Calculated properties

MgZnAl4O8 in F-43m, (001) in-plane biaxial strain of +1.2% | MACE-MPA-0+D3(BJ) (machine-learned potential) | cell volume per atom: 10 A^3/atom
CdSnGe2O7 in C2, -2% uniaxial strain along [100] | PBEsol | cell volume per atom: 13 A^3/atom
HfTi3Si3Ge in Pm | PBE | cell volume per atom: 16 A^3/atom
Ca2CoAg in P4/mmm, (001) in-plane biaxial strain of -2% | revPBE (remark: doubtful) | cell volume per atom: 23 A^3/atom
CuPt-ordered In2AsSb in R3m, (10-10) in-plane biaxial strain of -1.5% | PBEsol | cell volume per atom: 31 A^3/atom
HfVO4 in Pc, (001) in-plane biaxial strain of -2% | r2SCAN | cell volume per atom: 10 A^3/atom
IrCoAl4 in P4/mmm | PBEsol | cell volume per atom: 16 A^3/atom
LiCNi3 in Pm-3m | LDA | cell volume per atom: 10 A^3/atom
Pb3ZrHf2O9 in P4/mmm | PBEsol | cell volume per atom: 14 A^3/atom
Fe3SiO5 in Pmn21 | PBE+U | cell volume per atom: 11 A^3/atom
TaPtSe4 in C2/c | PBE+D3(BJ) | cell volume per atom: 21 A^3/atom
Co2PtNi in R3m | EAM (force field) | cell volume per atom: 12 A^3/atom
Zr5CN4 in C2/m | MACE-MPA-0 (machine-learned potential) | cell volume per atom: 12 A^3/atom
KCo2Al9 in P6/mmm | PBEsol | cell volume per atom: 17 A^3/atom
PbTi2SnO6 in P4mm, (110) in-plane biaxial strain of +1.5% | PET-OMAD-S (machine-learned potential) | cell volume per atom: 13 A^3/atom
HfZr3C3N in R3m, +1.6% biaxial strain in the (0001) plane | r2SCAN | cell volume per atom: 13 A^3/atom
TaN in P-62m, (0001) in-plane biaxial strain of -1.5% | PBEsol | cell volume per atom: 11 A^3/atom [experiment: unstrained TaN (P-62m): volume = 11.34 Å³/atom (diffraction)]
La2CrO4 in I4/mmm | PBE | cell volume per atom: 13 A^3/atom
MnP-type CrP in Pnma | LDA | cell volume per atom: 11 A^3/atom [experiment: volume = 12.47 Å³/atom (diffraction)]
SnSi4C3Ge2 in R3m | WC | cell volume per atom: 16 A^3/atom
InGaAsBi in Pmm2, (100) in-plane biaxial strain of +2.4% | PBE | cell volume per atom: 32 A^3/atom
spinel CdCr2O4 in Fd-3m | PBEsol | cell volume per atom: 11 A^3/atom [experiment: volume = 11.34 Å³/atom (diffraction)]
BeCdNCl in P3m1, pressurized to 5 GPa | LDA | cell volume per atom: 15 A^3/atom
AuAgCd2Pb2 in F222 | SevenNet-l3i5 (machine-learned potential) (remark: doubtful: it relaxed to a cell whose proportions differ from the given one's by over 8%) | cell volume per atom: 25 A^3/atom
ScGa3O6 in Cm, (001) in-plane biaxial strain of +1.6% | PBEsol | cell volume per atom: 11 A^3/atom
La2MnCoSi2 in P-4m2, uniaxial [110] strain of +2.4% | PBEsol | cell volume per atom: 20 A^3/atom
ZrMoN2 in P-6m2 | LDA | cell volume per atom: 11 A^3/atom
GeSi2 in Imm2, (001) in-plane biaxial strain of +0.8% | Tersoff (force field) | cell volume per atom: 21 A^3/atom
B1 AgF, uniaxial [001] strain of -2.4% | LDA | cell volume per atom: 14 A^3/atom [experiment: unstrained AgF (Fm-3m): volume = 14.89 Å³/atom (diffraction)]
Y2O3 in R-3c | MACE-MPA-0 (machine-learned potential) | cell volume per atom: 15 A^3/atom [experiment: Y2O3 (Ia-3): volume = 14.90 Å³/atom (295 K, diffraction)]
RbCl in Pm-3m | SevenNet-0+D3(BJ) (machine-learned potential) | cell volume per atom: 30 A^3/atom [experiment: RbCl (Fm-3m): volume = 35.63 Å³/atom (diffraction)]
Gd5In2Bi6 in P2/m | PBE+U | cell volume per atom: 31 A^3/atom